Calculated properties

Ta2PbS6, two-dimensional crystal; GGA-PBEsol; density of states N(E) averaged over approximately EF ± 0.2 eV 0.304 states/eV per atom
SnSiO4 (space group Cmmm), keeping the GeSiO4 lattice; GGA-PBEsol; softest optical mode frequency at q = 0 (negative if unstable) -134.4 1/cm; mean electronic dielectric constant ε∞ 3.652
Cr3Ga (space group Pm-3n); GGA-PBEsol; volume per atom 11.7 Å3/atom; vs measured: volume 12.58 Å³/atom (diffraction)
Mg3CTe (space group Pm-3m), (001)-plane biaxial strain: -0.8%; GGA-PBEsol (remark: without LO-TO splitting); highest phonon wavenumber at q = 0 (without LO–TO splitting) 542 1/cm
GeSiN2O (space group Cm); GGA-PBEsol; lattice parameter a 5.637 angstrom; b-axis lattice constant 9.112 angstrom; cell parameter along the c axis 4.993 angstrom; D_calc 3.748 g/cm^3; average nearest-neighbour interatomic distance 1.712 angstrom; lattice angle β of the conventional cell 90.50 °
AgBiPCl, two-dimensional crystal, -1% in-plane biaxial strain; LDA; energy relative to the unstrained structure 1.095 meV atom⁻¹; mean in-plane 2D stress (positive = tensile) -0.635 N/m
Ni2Cu9As3 (space group Amm2); GGA-PBE; formation enthalpy 0.01 eV per atom
Li2CuFeO3 (space group P42/mnm); PBE+U; volume per atom 10.7 Å3/atom
Rh2Sn (space group Pnma), uniaxially strained by +2% along [010]; r²SCAN; density of states N(E) averaged over approximately EF ± 0.4 eV 0.720 states/eV per atom; energy relative to the unstrained structure 2.015 meV atom⁻¹; uniaxial stress σ (positive in tension) 2.301 GPa
CaGa2 (space group R-3m); GGA-PBEsol; resistivity–mean free path product in the basal plane 10.51 10⁻¹⁶ Ω m²; ρ0 × λ (∥ c) 23.02 10⁻¹⁶ Ω m²
SnSi3O8 (space group R3m); GGA-PBEsol; D_calc 2.349 g/cm^3; average nearest-neighbour interatomic distance 1.632 angstrom; lattice parameter a 5.434 angstrom; cell parameter along the c axis 27.46 angstrom; Sn-site bond length averaged over the 4 nearest neighbours 1.881 angstrom
Sr3In3Si2TaO14 (space group P321); r²SCAN; mh* (harmonic average over directions) 4.015 mₑ
gamma-magnesium hydride (space group Pbcn); GGA-PBE; volume per atom 10.0 Å3/atom; vs measured: MgH2 (P42/mnm): volume 10.27 Å³/atom (diffraction)
InB2AlN4 (space group P-4m2); GGA-PBEsol; volume per atom 9.0 Å3/atom
K4CdP2 (space group R-3m); revTPSS; volume per atom 36.7 Å3/atom
4H-tin disulfide; PBE+D3(BJ); volume per atom 22.6 Å3/atom
fluorite titanium dioxide (space group Fm-3m); PW91; theoretical band-gap energy 1.13 eV; vs measured: TiO2 (phase not stated): band gap 3.0 eV (298 K)
SrAs2O6 (space group P-31m); PET-OMat-S (machine-learned potential) (remark: without LO-TO splitting); highest phonon wavenumber at q = 0 (without LO–TO splitting) 709 1/cm
BaAu5 (space group P6/mmm), uniaxially strained by +1.5% along [1-100]; GGA-PBEsol (remark: doubtful: the k-mesh, or the interpolation on it, may be too coarse); density of states N(E) averaged over approximately EF ± 0.2 eV 0.440 states/eV per atom
Al6P2As3Sb (space group P3m1); r²SCAN; theoretical band-gap energy 0.00 eV
rock-salt yttrium monosulfide; LDA; volume per atom 19.9 Å3/atom; vs measured: volume 20.65 Å³/atom (diffraction)
BN (space group P-6m2); rev-vdW-DF2; volume per atom 8.8 Å3/atom; vs measured: BN (F-43m): volume 5.91 Å³/atom (diffraction)
ZrPtGe2 (space group Pmn21), +3% shear strain between [010] and [100]; PET-OMAD-S (machine-learned potential); energy relative to the unstrained structure 3.353 meV atom⁻¹; shear stress 2.064 GPa
hexagonal close-packed ruthenium; LDA+SOC; density of states N(E) averaged over approximately EF ± 0.2 eV 0.803 states/eV per atom; mean Fermi velocity ⟨vF⟩ 6.556 10⁵ m/s
InSbSeTe2 (space group R3m); LDA; Hill shear modulus 17.45 GPa; polycrystalline Young's modulus (Hill) 46.30 GPa; C11 83.88 GPa; C12 35.38 GPa; C13 32.72 GPa; C33 48.38 GPa
Co3PtNi3 (space group R3m), uniaxially strained by -2% along [0001]; GGA-PBEsol; density of states N(E) averaged over approximately EF ± 0.2 eV 1.260 states/eV per atom; spin polarization P close to the Fermi level -72.62 %; max. atomic spin moment ms 1.681 Bohr magnetons; energy relative to the unstrained structure 5.479 meV atom⁻¹; uniaxial stress σ (positive in tension) -7.641 GPa
InGaN2 (space group R3m); CHGNet 0.3.0 (machine-learned potential); volume per atom 13.8 Å3/atom
CdSn2GeO4 (space group Cm); rev-vdW-DF2; D_calc 5.722 g/cm^3; average nearest-neighbour interatomic distance 2.103 angstrom; lattice parameter a 5.534 angstrom; b-axis lattice constant 5.497 angstrom; cell parameter along the c axis 9.591 angstrom; lattice angle β of the conventional cell 104.6 °
TiCo6Ge3Si3 (space group P6mm); PET-OMat-S (machine-learned potential); Hill shear modulus 109.9 GPa; polycrystalline Young's modulus (Hill) 275.1 GPa; C11 314.7 GPa; C12 95.42 GPa; C13 104.8 GPa; C33 438.3 GPa
BiSbTe3, two-dimensional crystal, +1.6% in-plane biaxial strain; PBEsol+D3(BJ); theoretical band-gap energy 0.65 eV
In4Ga3P2As5 (space group R3m); MACE-MPA-0 (machine-learned potential); C44 21.60 GPa
K3As5O9 (space group P31m); GGA-PBE; D_calc 2.880 g/cm^3; average nearest-neighbour interatomic distance 1.930 angstrom; lattice parameter a 8.506 angstrom; cell parameter along the c axis 5.850 angstrom; K-site bond length averaged over the 7 nearest neighbours 3.062 angstrom